First-principles data

| formula | space group | case | experimental value | method | remark | result |
|---|---|---|---|---|---|---|
| ordered GaTe0.5Se0.5 | P-6m2, no. 187 | - | - | rev-vdW-DF2 | doubtful | c lattice constant 16.37 Å |
| K3Au3As2 | R-3m, no. 166 | Mg substituting for Au (Mg_Au), 1 in 12 | - | DFT-r2SCAN | - | c lattice constant 20.56 Å; mean dopant-site bond length (CN = 2) 2.568 Å; ΔV_atom/V_atom 0.003 % |
| SnSe | I4/m | Cu substituting for Sn, 1 in 12 | - | DFT-r2SCAN | - | c lattice constant 3.948 Å; mean dopant-site bond length (CN = 4) 2.464 Å; ΔV_atom/V_atom -2.459 % |
| α-HgS | - | Fe substituting for Hg (Fe_Hg), 1 in 12 | - | r²SCAN+D3(BJ) | - | c lattice constant 9.491 Å; mean dopant-site bond length (CN = 2) 2.329 Å; ΔV_atom/V_atom -3.363 % |
| La4IrZn3 | Fmmm, no. 69 | - | - | DFT-r2SCAN | doubtful: the differences between the cells may be largely numerical noise or rounding | c lattice constant 14.92 Å |
| Nb2O5 | C2/m, no. 12 | - | - | DFT-HSE06 | doubtful: two programs disagree under PBEsol | c lattice constant 5.763 Å |
| Sr3Al2As4 | C2/m | - | - | DFT-r2SCAN | doubtful | c lattice constant 10.14 Å |
| CaHgGe | P4/nmm | - | - | DFT-r2SCAN | doubtful | c lattice constant 7.150 Å |
| trigonal Se | P3121 | Ge substituting for Se, 5.56% Ge | - | r²SCAN+rVV10 | - | c lattice constant 5.060 Å; mean dopant-site bond length (CN = 2) 2.485 Å; ΔV_atom/V_atom -5.418 % |
| Fe2PtPdSi2 | P4mm, no. 99 | Os substituting for Fe (Os_Fe), 1 in 8 | - | DFT-r2SCAN | - | c lattice constant 6.293 Å; mean dopant-site bond length (CN = 8) 2.507 Å; ΔV_atom/V_atom 2.265 % |
| Pd3Au2In2Sn | R3m | Pt substituting for Pd (next to 4 Au, 4 In and 3 Pd), 16.7% Pt | - | DFT-r2SCAN | doubtful: differences from other cells or methods may come from unequal k-meshes, smearings or other settings | c lattice constant 27.30 Å; ΔV_atom/V_atom 0.315 % |
| Sn2TiO4 | P4_2/mbc, no. 135 | As substituting for Sn (As_Sn), 1 in 8 | - | DFT-r2SCAN | - | c lattice constant 5.874 Å; mean dopant-site bond length (CN = 3) 1.807 Å; ΔV_atom/V_atom -1.449 % |
| rutile IrO2 | - | - | a = 4.499, c = 3.146 Å (rutile), density = 11.66 g/cm³ (tetragonal) | DFT-r2SCAN | - | c lattice constant 3.161 Å; theoretical density 11.70 g/cc; average nearest-neighbor distance 1.958 Å; mean bond length at the Ir site for 6-fold coordination 1.982 Å |
| chalcopyrite AgInS2 | I-42d, no. 122 | Se substituting for In (Se_In), 1 in 8 | - | DFT-r2SCAN | - | c lattice constant 11.36 Å; mean dopant-site bond length (CN = 4) 2.598 Å; ΔV_atom/V_atom -0.352 % |
| ZnC | P6_3/mmc, no. 194 | Ga substituting for Zn (Ga_Zn), 25% Ga | - | r²SCAN+D3(BJ) | doubtful | c lattice constant 19.51 Å; ΔV_atom/V_atom 0.940 % |
| alpha-GeSe | Pnma | - | a = 10.82, c = 4.403 Å (orthorhombic black-phosphorus-like, Pnma setting, X-ray diffraction, on the paper's own axes) | r²SCAN+rVV10 | doubtful: two programs disagree under rev-vdW-DF2 | c lattice constant 4.518 Å |
| Ba3CaRu2O9 | P63/mmc | - | a = 5.891, c = 14.571 Å (diffraction) | DFT-r2SCAN | not the ground state; doubtful: a missing or small moment may come from starting with too little spin, or none | c lattice constant 14.31 Å |
| SrCu2O2 | Fddd, no. 70 | Se substituting for Cu (Se_Cu), 1 in 12 | - | DFT-r2SCAN | doubtful: two programs disagree under PBEsol | c lattice constant 9.736 Å; ΔV_atom/V_atom 3.133 % |
| tetragonal scheelite BiVO4 | I41/a | Te substituting for V, 1 in 4 | - | DFT-HSE06 | - | c lattice constant 11.63 Å; mean dopant-site bond length (CN = 4) 1.923 Å; ΔV_atom/V_atom 5.519 % |
| Mg4In3 | P6_3/m, no. 176 | Si substituting for In (Si_In), 16.7% Si | - | DFT-r2SCAN | - | c lattice constant 5.160 Å; mean dopant-site bond length (CN = 12) 3.175 Å; ΔV_atom/V_atom -2.336 % |
| CsRbMg2Bi2 | P4mm | Au substituting for Mg, 1 in 8 | - | DFT-r2SCAN | - | c lattice constant 9.091 Å; mean dopant-site bond length (CN = 4) 2.901 Å; ΔV_atom/V_atom 0.185 % |
| Zr6C2N | P-31m, no. 162 | Nb substituting for Zr (Nb_Zr), 1 in 18 | - | DFT-r2SCAN | - | c lattice constant 5.356 Å; mean dopant-site bond length (CN = 3) 2.204 Å; ΔV_atom/V_atom -1.214 % |
| LaAg5F8 | I-4m2 | Au substituting for Ag (site 2 of 2), 1 in 10 | - | DFT-r2SCAN | - | c lattice constant 7.207 Å; mean dopant-site bond length (CN = 4) 2.399 Å; ΔV_atom/V_atom 1.543 % |
| BaAgO2 | P4/mmm | - | - | DFT-r2SCAN | doubtful | c lattice constant 3.662 Å |
| rhombohedral BiFeO3 | R3c, no. 161 | Au substituting for Bi (Au_Bi), 1 in 8 | - | DFT-r2SCAN | - | c lattice constant 14.02 Å; ΔV_atom/V_atom 0.442 % |
| HfTiNb2Ge2 | Fmm2 | - | - | DFT-r2SCAN | - | c lattice constant 14.56 Å; theoretical density 8.763 g/cc; average nearest-neighbor distance 2.689 Å; mean bond length at the Hf site for 5-fold coordination 2.734 Å |
| BaZnAlSi2 | I-4m2 | - | - | DFT-r2SCAN | doubtful | c lattice constant 10.24 Å |
| ordered Rb0.5Na0.5MgP | P4mm, no. 99 | As substituting for P (As_P) (site 2 of 2), 6.25% As | - | DFT-HSE06 | doubtful | c lattice constant 7.938 Å; ΔV_atom/V_atom 0.368 % |
| NpOI | P4/nmm, no. 129 | Te substituting for I (Te_I), 1 in 8 | - | rVV10 | doubtful | c lattice constant 9.063 Å |
| YbOBr | P4/nmm, no. 129 | - | c = 8.309 Å (powder X-ray diffraction) | r²SCAN+D3(BJ) | doubtful | c lattice constant 8.405 Å; average nearest-neighbor distance 2.500 Å; avg. interlayer spacing 8.405 Å |
| δ′-Ti2N | I41/amd | Sb substituting for Ti, 1 in 20 | - | DFT-r2SCAN | - | c lattice constant 8.918 Å; mean dopant-site bond length (CN = 3) 2.591 Å; ΔV_atom/V_atom 2.675 % |
| GaSiTe4 | I-4 | Br substituting for Te, 1 in 20 | - | DFT-r2SCAN | - | c lattice constant 10.68 Å; mean dopant-site bond length (CN = 2) 2.536 Å; ΔV_atom/V_atom 1.492 % |